{"formula": "rhombohedral Al2Ga5As3Sb4", "sg": "R3m", "xc": "r²SCAN", "V/N [Å^3/atom]": 26}
{"formula": "tetragonal NbBAsO", "sg": "P4/nmm", "xc": "SCAN", "DOS near EF (about ±0.2 eV) [states/eV per atom]": 0.444}
{"formula": "triclinic Sn3Ga2In2", "sg": "P-1", "xc": "HSE06", "formation enthalpy [eV atom⁻¹]": 0.1}
{"formula": "tetragonal LaSb2", "sg": "P4/nmm", "xc": "r²SCAN", "remark": "doubtful: it relaxed to a cell whose proportions differ from the given one's by over 8%", "V/N [Å^3/atom]": 31}
{"formula": "VBr3", "sg": "C2/m", "case": "no spin", "xc": "SOGGA11", "DOS near EF (about ±0.4 eV) [states/eV per atom]": 0.826}
{"formula": "cubic NiRbF3", "xc": "r²SCAN", "V/N [Å^3/atom]": 13, "experimental value": "NiRbF3 (P63/mmc): volume = 14.10 Å³/atom (diffraction)"}
{"formula": "trigonal Al4Ga2N5P", "sg": "P3m1", "xc": "MS1", "spectral reflectance at 589 nm [%]": 15.53, "index of refraction at 589 nm": 2.295, "Im(ñ) at 589 nm": 0.102, "index of refraction at 193 nm": 2.520, "Im(ñ) at 193 nm": 1.418}
{"formula": "rhombohedral HgCoF2", "sg": "R-3m", "case": "parallel spins", "xc": "HSE06", "calculated E_gap [eV]": 0.0}
{"formula": "Pb4Sn2SeTe5", "sg": "P3m1", "xc": "LDA", "remark": "doubtful: the gap is so narrow that the bands may be inverted", "effective mass of electrons [m_e]": 0.12}
{"formula": "trigonal CrNaCs2I6", "sg": "P-3m1", "xc": "LAK", "magnetization M [Bohr magnetons per atom]": 0.3}
{"formula": "monoclinic Zn2Cd5STe6", "sg": "Cm", "xc": "Stillinger-Weber (force field)", "lowest zone-centre optic mode frequency (negative when imaginary) [1/cm]": 47.71}
{"formula": "orthorhombic InCr2VB4", "sg": "Pmmm", "xc": "N12", "DOS near EF (about ±0.2 eV) [states/eV per atom]": 0.577}
{"formula": "Cd4MnSe4Te", "sg": "I-4", "xc": "PET-OMat-S (machine-learned potential)", "elastic stiffness constant C44 [GPa]": 20.03, "Poisson's ratio from the Hill-averaged bulk and shear moduli": 0.352, "longitudinal sound speed in the polycrystalline material [km s⁻¹]": 3.414, "polycrystalline transverse sound velocity [km s⁻¹]": 1.629, "Debye characteristic temperature from elastic data [K]": 175.4}
{"formula": "HfGeO4", "sg": "I41/a", "case": "+1.2% biaxial strain in the (110) plane", "xc": "r²SCAN", "median optical transition energy E_med [eV]": 10.00, "E_strain [meV per atom]": 3.159, "avg. in-plane stress (+ = tension) [GPa]": 4.493}
{"formula": "monoclinic Y4AsN2Se", "sg": "P2/m", "xc": "PBEsol", "lowest zone-centre optic mode frequency (negative when imaginary) [1/cm]": 123.3}
{"formula": "SmOF", "sg": "R-3m", "xc": "SOGGA", "magnetization M [Bohr magnetons per atom]": 1.7}
{"formula": "rhombohedral Zn4KP3", "sg": "R-3m", "xc": "MACE-MPA-0 (machine-learned potential)", "V/N [Å^3/atom]": 21, "experimental value": "volume = 20.19 Å³/atom (200 K, diffraction)"}
{"formula": "tetragonal MnScAsO", "sg": "P4/nmm", "case": "parallel spins", "xc": "r²SCAN", "remark": "doubtful", "magnetization M [Bohr magnetons per atom]": 0.5}
{"formula": "tetragonal Cs4AsI", "sg": "P4/mmm", "case": "ordered P2/m structure with 67% unlike-atom pairs", "xc": "PBEsol", "V/N [Å^3/atom]": 55}
{"formula": "chalcopyrite ZnSiP2", "case": "-1.6% (110) biaxial strain", "xc": "HSE06", "V/N [Å^3/atom]": 19}
{"formula": "triclinic Hg2Ag4Si2SeSTe6", "sg": "P1", "xc": "HSE06", "calculated minimum vertical band gap [eV]": 0.645}
{"formula": "Pd3Si", "sg": "Pm-3m", "case": "on the lattice of Ni3Si", "xc": "r2SCAN+SOC", "DOS near EF (about ±0.2 eV) [states/eV per atom]": 0.248}
{"formula": "monoclinic In3BP2Sb2", "sg": "Cm", "xc": "M06-SX", "calculated E_gap [eV]": 0.0}
{"formula": "orthorhombic Co4Y3As4", "sg": "Immm", "xc": "HISS", "calculated E_gap [eV]": 0.0}
{"formula": "cubic Re2V", "sg": "Fd-3m", "case": "lattice parameters set to VMn2 values", "xc": "MACE-MPA-0 (machine-learned potential)", "longitudinal sound speed in the polycrystalline material [km s⁻¹]": 7.700, "polycrystalline transverse sound velocity [km s⁻¹]": 3.069, "Debye characteristic temperature from elastic data [K]": 455.3}
{"formula": "Zr2PtSiGe", "sg": "I4/m", "xc": "HSE06", "V/N [Å^3/atom]": 17}
{"formula": "monoclinic WSc3N4", "sg": "P2/c", "xc": "PBEsol", "DOS near EF (about ±0.4 eV) [states/eV per atom]": 0.196}
{"formula": "cubic AlOs3", "sg": "Fm-3m", "xc": "r²SCAN", "V/N [Å^3/atom]": 14}
{"formula": "Pb5SiO8", "sg": "P-1", "xc": "r2SCAN+rVV10", "median optical transition energy E_med [eV]": 5.567}
{"formula": "orthorhombic C6H3I3", "sg": "P212121", "case": "at 1.5 gigapascals", "xc": "r2SCAN+D3(BJ)", "remark": "doubtful", "effective mass of electrons [m_e]": 1.92}
{"formula": "tetragonal BiLi3O4", "sg": "I-42m", "xc": "PBEsol", "Voigt–Reuss–Hill shear modulus [GPa]": 24.36, "isotropic Young's modulus in the Voigt–Reuss–Hill (VRH) scheme [GPa]": 64.33, "elastic stiffness constant C11 [GPa]": 71.86, "elastic stiffness constant C12 [GPa]": 55.45, "elastic stiffness constant C13 [GPa]": 52.25}
{"formula": "tetragonal GeHfO3", "sg": "P4mm", "xc": "LAK", "V/N [Å^3/atom]": 14}